Simulation summary

When Cr2GaC [P63/mmc] is calculated with r2SCAN, at 300 K with vibrations, the r2SCAN volume at room temperature including vibrational effects is 12.01 Å³/atom.
We ran r2SCAN, at 300 K with vibrations on ZnSb4O9 [P2/c] and found that its r2SCAN volume at room temperature including vibrational effects is 13.35 Å³/atom.
We ran r2SCAN, at 300 K with vibrations on Y2GeS [I41/amd] and found that its r2SCAN volume at room temperature including vibrational effects is 23.76 Å³/atom.
When BiAs (bismuth arsenide) [#160] is calculated with r2SCAN+rVV10, at 300 K with vibrations, the r2SCAN volume at room temperature including vibrational effects is 28.13 Å³/atom.
We ran r2SCAN, at 300 K with vibrations on TiNi4P2 [P42/mnm] and found that its r2SCAN volume at room temperature including vibrational effects is 11.67 Å³/atom.
We ran r2SCAN, at 300 K with vibrations on InNY₃ [#221] and found that its r2SCAN volume at room temperature including vibrational effects is 22.47 Å³/atom.
When tavorite-type vanadium fluorophosphate is calculated with r2SCAN+rVV10, at 300 K with vibrations, the r2SCAN volume at room temperature including vibrational effects is 11.42 Å³/atom.
We ran r2SCAN, at 300 K with vibrations on CGaTi₂ MAX phase and found that its r2SCAN volume at room temperature including vibrational effects is 13.74 Å³/atom.
When Th2N2Te [I4/mmm] is calculated with r2SCAN, at 300 K with vibrations, the r2SCAN volume at room temperature including vibrational effects is 22.42 Å³/atom. When Th2N2Te (I4/mmm) is measured, the volume is 21.81 Å³/atom (diffraction).
When Cr4SnSe8 [F-43m] is calculated with r2SCAN, at 300 K with vibrations, the r2SCAN volume at room temperature including vibrational effects is 23.64 Å³/atom.
When Co₃Fe₅ [#229] is calculated with r2SCAN, at 300 K with vibrations, the r2SCAN volume at room temperature including vibrational effects is 11.52 Å³/atom.
We ran r2SCAN+rVV10, at 300 K with vibrations on GeS₄Zn₂ [#121] and found that its r2SCAN volume at room temperature including vibrational effects is 21.02 Å³/atom.
When S₄Sc₃ [#139] is calculated with r2SCAN, at 300 K with vibrations, the r2SCAN volume at room temperature including vibrational effects is 19.92 Å³/atom.
When Se₃Sn [#11] is calculated with r2SCAN+rVV10, at 300 K with vibrations, the r2SCAN volume at room temperature including vibrational effects is 27.82 Å³/atom.
We ran r2SCAN, at 300 K with vibrations on FeSi-type ruthenium monosilicide and found that its r2SCAN volume at room temperature including vibrational effects is 13.11 Å³/atom.
When Mg₂O₄Zr [#12] is calculated with r2SCAN, at 300 K with vibrations, the r2SCAN volume at room temperature including vibrational effects is 13.05 Å³/atom.
When GePtS [#29] is calculated with r2SCAN, at 300 K with vibrations, the r2SCAN volume at room temperature including vibrational effects is 17.25 Å³/atom.
We ran r2SCAN, at 300 K with vibrations on BFeSi [#12] and found that its r2SCAN volume at room temperature including vibrational effects is 10.10 Å³/atom.
When Y3AlN [Pm-3m] is calculated with r2SCAN, at 300 K with vibrations, the r2SCAN volume at room temperature including vibrational effects is 21.90 Å³/atom.
When AlSiTe3 [P-31m] is calculated with r2SCAN+rVV10, at 300 K with vibrations, the r2SCAN volume at room temperature including vibrational effects is 29.47 Å³/atom.
When GeSi7 [P-43m] is calculated with r2SCAN, at 300 K with vibrations, the r2SCAN volume at room temperature including vibrational effects is 20.56 Å³/atom.
We ran r2SCAN+rVV10, at 300 K with vibrations on AsCuGeTe [#29] and found that its r2SCAN volume at room temperature including vibrational effects is 24.18 Å³/atom.
We ran r2SCAN, at 300 K with vibrations on La2Ga2Sn3 [C2/m] and found that its r2SCAN volume at room temperature including vibrational effects is 27.91 Å³/atom.
We ran r2SCAN, at 300 K with vibrations on zinc-blende BP [F-43m] and found that its r2SCAN volume at room temperature including vibrational effects is 11.79 Å³/atom. In experiments on it, the volume is 11.77 Å³/atom (diffraction).
When CaHfN₂ [#166] is calculated with r2SCAN, at 300 K with vibrations, the r2SCAN volume at room temperature including vibrational effects is 13.14 Å³/atom.
We ran r2SCAN, at 300 K with vibrations on LaFe2P2 [I4/mmm] and found that its r2SCAN volume at room temperature including vibrational effects is 17.11 Å³/atom.
We ran r2SCAN, at 300 K with vibrations on AlB₈Nb₃ [#191] and found that its r2SCAN volume at room temperature including vibrational effects is 9.20 Å³/atom.
We ran r2SCAN, at 300 K with vibrations on Mo2GaC MAX phase [P63/mmc] and found that its r2SCAN volume at room temperature including vibrational effects is 13.35 Å³/atom.
When Si₆TiW₂ [#139] is calculated with r2SCAN, at 300 K with vibrations, the r2SCAN volume at room temperature including vibrational effects is 13.70 Å³/atom.
We ran r2SCAN, at 300 K with vibrations on AlC₄Zr₆ [#63] and found that its r2SCAN volume at room temperature including vibrational effects is 15.51 Å³/atom.
We ran r2SCAN, at 300 K with vibrations on TiAuGa2 [P4/mmm] and found that its r2SCAN volume at room temperature including vibrational effects is 16.11 Å³/atom.
When L21 AlNi₂Sc is calculated with r2SCAN, at 300 K with vibrations, the r2SCAN volume at room temperature including vibrational effects is 13.72 Å³/atom.